First-principles data

zircon LuVO4, +0.5% uniaxial strain parallel to [110] by SevenNet-0 (machine-learned potential) => E_strain 0.085 meV per atom, uniaxial stress (+ tensile, − compressive) 0.406 GPa
CsICl6 in R-3, -4.5% biaxial strain in the (0001) plane by DFT-HSE06 => calculated minimum direct band gap 3.378 eV, 50th-percentile optical transition energy 5.876 eV, average of the two in-plane principal stresses (tension taken as positive) -0.692 GPa
CdS in R-3m by rev-vdW-DF2 => V/N 24.8 A^3/atom; vs experimental value: CdS (F-43m): volume = 24.81 Å³/atom (diffraction)
α-SrSiO3 in C2/c, +2.4% uniaxial strain along [010] by PET-OMat-S (machine-learned potential) => V/N 15.6 A^3/atom; vs experimental value: unstrained SrSiO3 (C2/c): volume = 14.92 Å³/atom (293 K, diffraction)
Mo1 S8 Ta1 V1 Zr1 in Pmm2 by DFT-r2SCAN => electronic density of states near the Fermi level (within about 0.4 eV) 0.393 states/eV per atom, near-E_F spin polarization 32.45 %, maximum site-projected spin moment 0.991 Bohr magnetons
scandium zirconium phosphide (ScZrP2) in R-3m by DFT-r2SCAN => electronic density of states near the Fermi level (within about 0.4 eV) 0.349 states/eV per atom
Ir5CoAl4 intermetallic in P4/mmm by vdW-DF-C09 => magnetic moment 0.28 μB/atom
FePO4 in I41/a, at 6 GPa by HISS => magnetic moment 0.83 μB/atom
Cu1 Ga1 Se1 Te1 in R3m by HSE06+D3(BJ) => electronic density of states near the Fermi level (within about 0.2 eV) 0.397 states/eV per atom
Ti5Nb4Al intermetallic in P4/mmm by DFT-HSE06 (remark: doubtful: it relaxed to a cell whose proportions differ from the given one's by over 8%) => formation energy per atom 0.00 eV/atom
S1 Se1 in P1 by DFT (LDA) (remark: doubtful) => hole effective mass m_h* harmonically averaged over directions 0.799 m_0
C4 O1 Zr8 in P-4m2 by DFT-r2SCAN => V/N 15.8 A^3/atom
Ca3YNP2 in Immm, +0.75% uniaxial strain along [001] by DFT-HSE06 => calculated minimum direct band gap 1.669 eV
PbNiC2O6 in R-3m by LAK => magnetic moment 0.20 μB/atom
scandium iron gallium carbide (Sc2FeGaC) in P4/mmm by r2SCAN+rVV10 => formation energy per atom -0.50 eV/atom
titanium vanadium chromium nitride (TiVCr2N4) in Pmmm, at a pressure of 6 GPa by DFT (LDA) => magnetic moment 0.49 μB/atom
titanium vanadium carbide (TiV2C2) in R-3m by DFT-PBEsol => formation energy per atom -0.70 eV/atom
Ti2Pt3 intermetallic in Cmcm by SOGGA => electronic density of states near the Fermi level (within about 0.2 eV) 0.647 states/eV per atom
CO2 in C2/c, at 3 GPa by rVV10 => V/N 12.4 A^3/atom; vs experimental value: CO2 (Pa-3) at ambient pressure: volume = 14.82 Å³/atom (150 K, diffraction)
vanadium zinc oxide (V2ZnO) in Cmcm, at the lattice parameters of Ti2ZnO by PBEsol+DMFT => max. long-lived d moment (PM state) 0.754 Bohr magnetons, largest unscreened (instantaneous) d-shell local moment 2.154 Bohr magnetons, mass enhancement factor 2.010
barium indium vanadium fluoride (BaInVF6) in P312 by DFT-HSE06 => maximum site-projected spin moment 1.867 Bohr magnetons
Hf5MoCo4 intermetallic in P4/mmm, +3% shear, axes [100] and [001] by r2SCAN+rVV10 => magnetic moment 0.34 μB/atom
Al1 As1 B5 P5 in P3m1 by PET-OMAD-S (machine-learned potential) (remark: without LO-TO splitting) => highest phonon wavenumber at q = 0 (without LO–TO splitting) 744 cm-1
hafnium zirconium nitride (Hf2Zr2N3) in R3m by PET-MAD-S 1.6 (machine-learned potential) => V/N 13.6 A^3/atom
C5H5NTe3 in P-1 by DFT (LDA) => calculated band gap 0.20 eV
Ge1 O6 Pd2 in C2/m by HSE06+D3(BJ) => calculated minimum direct band gap 3.142 eV
indium aluminum nitride (In7AlN8) in Amm2 by DFT-PBEsol => frequency of the lowest Γ-point optical mode (negative values denote imaginary frequencies) 79.29 cm-1
Sc2FeCo intermetallic in P4/mmm by rMS-RPBEl (remark: doubtful: the run may have ended in a false, metastable or unconverged electronic or spin state) => magnetic moment 0.02 μB/atom
Sc3SnN2 in P63/mmc by DFT-PBEsol (remark: without LO-TO splitting) => highest phonon wavenumber at q = 0 (without LO–TO splitting) 543 cm-1
strontium iron niobium oxide (Sr2FeNbO6) in C2/m by DFT-HSE06 (remark: not the ground state) => calculated band gap 2.76 eV; vs experimental value: Sr2FeNbO6 (cubic double perovskite, Fm-3m): band gap = 2.06 eV
β-MoSi2 in P6222, +1.6% biaxial strain in the (10-10) plane by DFT-r2SCAN => E_strain 10.57 meV per atom, average of the two in-plane principal stresses (tension taken as positive) 7.870 GPa
C2Cl2FNS in P212121, +3.6% biaxial strain in the (001) plane by r2SCAN+rVV10 => electron effective mass 2.66 m_0